Calculated properties

| Crystal | Space group | Functional | Result | observed |
|---|---|---|---|---|
| YSc4S6 | Cmcm, orthorhombic | r²SCAN | shear modulus μ 50.9 GPa; Young's modulus (Y) 128 GPa; transverse contraction ratio 0.26; density 3.62 g/cc; bulk modulus B 88.7 GPa; universal anisotropy 0.48 | - |
| C10H6N2O4 | C2/c, monoclinic | r2SCAN+rVV10 | average volume per atom 9.9 A^3/atom | volume = 10.68 Å³/atom (293 K, diffraction) |